DFT results

crystal; space group; system; functional; remark; result; lab value
PtNi3Fe4Si16; I4/mmm, #139; -; r2SCAN meta-GGA; -; mean atomic volume 13.1 Å3/atom; -
NiSr3O5; P-1, #2; -; r2SCAN+U; -; enthalpy of formation -2.36 eV/atom; -
Mg2Sb2O7; P-1; -; r2SCAN meta-GGA; -; enthalpy of formation -2.09 eV/atom; -
Sr(OH)2 (strontium hydroxide); Aea2, #41; -; r2SCAN meta-GGA; -; mean atomic volume 12.2 Å3/atom; -
Ti3MgO4N2; P1, #1; -; r2SCAN meta-GGA; -; mean atomic volume 10.3 Å3/atom; -
Mn4ZnO5; I-4, #82; -; r2SCAN+U; -; "maximum local magnetic moment 3.99 Bohr magnetons; magnetization 0.00 T; energy of the lowest non-ferromagnetic order relative to the ferromagnetic state -142 meV per magnetic atom"; -
CsFeTe2; I-4m2; (103) surface; r2SCAN+rVV10; perhaps lowered by a distortion; specific surface energy 0.52 J/m2; -
OsNbO4; P21; -; r2SCAN meta-GGA; -; magnetic moment 0.00 μB per atom; -
NiGe2 (nickel digermanide); Cmce, #64; no spin; r2SCAN meta-GGA; -; enthalpy of formation -0.09 eV/atom; -
Ir3Ru2Ti3Si2O20; Cmm2, #35; -; r2SCAN+U; -; "ρ 7.22 g/cm^3; E_hull (compound itself excluded from the hull) 66 meV atom⁻¹; density of states at the Fermi level 0.18 per eV per atom"; -
V5S8 (pentavanadium octasulfide); C2/m, #12; -; HSE06 hybrid DFT; -; calculated smallest direct gap 1.10 eV; -
Sr2B; C2/m, #12; -; r2SCAN meta-GGA; -; enthalpy of formation -0.12 eV/atom; -
Tc2MoB2; C2/m, #12; (3 1 -2) face; DFT (PBEsol); -; workfunction 5.00 eV; -
Rh2PtSe5; C2/m, #12; -; r2SCAN+rVV10; -; "ρ 8.46 g/cm^3; E_hull (compound itself excluded from the hull) 53 meV atom⁻¹; crystal binding energy relative to isolated atoms 4.35 eV/atom; density of states at the Fermi level 0.30 per eV per atom"; -
GaCoY; Pnma, #62; -; r2SCAN meta-GGA; -; "maximum local magnetic moment 1.48 Bohr magnetons; magnetization 0.00 T; magnitude of the spin polarization at the Fermi level 0.00 %; energy of the lowest non-ferromagnetic order relative to the ferromagnetic state -90 meV per magnetic atom"; -
Hf2VAu; P4/nmm; -; r2SCAN meta-GGA; -; "maximum local magnetic moment 1.49 Bohr magnetons; magnetization 0.00 T; magnitude of the spin polarization at the Fermi level 0.00 %; energy of the lowest non-ferromagnetic order relative to the ferromagnetic state -28 meV per magnetic atom"; -
ScPt2CuO6; P2, #3; -; r2SCAN meta-GGA; -; "ρ 8.78 g/cm^3; E_hull (compound itself excluded from the hull) 57 meV atom⁻¹; crystal binding energy relative to isolated atoms 5.07 eV/atom"; -
SnLu6Sr6Rb8Te7O42; P-1, #2; -; HSE06 hybrid DFT; -; calculated smallest direct gap 3.62 eV; -
NbHfC; Pmn2_1, #31; -; r2SCAN meta-GGA; -; magnetic moment 0.00 μB per atom; -
HgBeSe2; C2/c; -; r2SCAN+rVV10; -; magnetic moment 0.00 μB per atom; -
MgSiAs2 (magnesium silicon arsenide); Pna2_1, #33; -; G0W0 with spin-orbit coupling; -; calculated band-gap energy 2.37 eV; MgSiAs2 (I-42d): band gap = 1.83 eV
Au4YP2F; P1, #1; -; r2SCAN+rVV10; -; "ρ 10.96 g/cm^3; E_hull (compound itself excluded from the hull) 120 meV atom⁻¹; crystal binding energy relative to isolated atoms 4.44 eV/atom; density of states at the Fermi level 0.19 per eV per atom"; -
ZnNi2O4; I41/amd; -; r2SCAN+U; -; "ρ 5.93 g/cm^3; E_hull (compound itself excluded from the hull) -17 meV atom⁻¹"; -
Ga5Cu3P2Se6; I-43m, #217; -; r2SCAN+rVV10; -; bulk modulus K 77 GPa; -
OsRu2O6; P4_2/mnm, #136; -; r2SCAN meta-GGA; -; "maximum local magnetic moment 0.64 Bohr magnetons; magnetization 0.00 T; magnitude of the spin polarization at the Fermi level 0.00 %; energy of the lowest non-ferromagnetic order relative to the ferromagnetic state -9 meV per magnetic atom"; -
Gd2NbO5; Pnma; -; r2SCAN meta-GGA; the magnetic order is undecided; "maximum local magnetic moment 6.88 Bohr magnetons; magnetization 0.00 T; energy of the lowest non-ferromagnetic order relative to the ferromagnetic state -3 meV per magnetic atom"; -
W2TiCoS6; P312, #149; -; r2SCAN+rVV10; the magnetic order is undecided; "maximum local magnetic moment 0.98 Bohr magnetons; magnetization 0.04 T; magnitude of the spin polarization at the Fermi level 27 %; energy of the lowest non-ferromagnetic order relative to the ferromagnetic state 0.0 meV per magnetic atom"; -
Cu7Ni; Fm-3m, #225; -; PBEsol+DMFT at 600 K with a fixed double counting, paramagnetic; -; "Eg (DMFT, paramagnetic) 0.0 eV; DMFT mass renormalization 1.20; electronic specific heat coefficient γ per formula unit from dynamical mean-field theory 7.1 mJ/(mol K²); largest DMFT instantaneous local moment m_inst along the spin quantisation axis 0.95 Bohr magnetons; maximum persistent local moment μ_loc (one Cartesian component, paramagnetic DMFT) 0.10 Bohr magnetons"; -
MoMnN; P4/nmm, #129; -; r2SCAN meta-GGA; -; "maximum local magnetic moment 2.96 Bohr magnetons; magnetization 0.00 T; magnitude of the spin polarization at the Fermi level 0.00 %; energy of the lowest non-ferromagnetic order relative to the ferromagnetic state -98 meV per magnetic atom"; -
CdNaAs; P4/nmm, #129; -; the relaxation of a second structure type (r2SCAN); -; "calculated Kohn–Sham gap change on transformation to the half-Heusler phase -0.32 eV; volume change on transformation to the half-Heusler structure -0.7 %"; -
Al3OsHo2; P6_3/mmc, #194; -; r2SCAN meta-GGA; 4f moments left out; magnetic moment 0.00 μB per atom; -
Cu2RhO2F; C2/m; -; r2SCAN meta-GGA; the magnetic order is undecided; "maximum local magnetic moment 0.23 Bohr magnetons; magnetization 0.02 T; magnitude of the spin polarization at the Fermi level 72 %; energy of the lowest non-ferromagnetic order relative to the ferromagnetic state 4 meV per magnetic atom"; -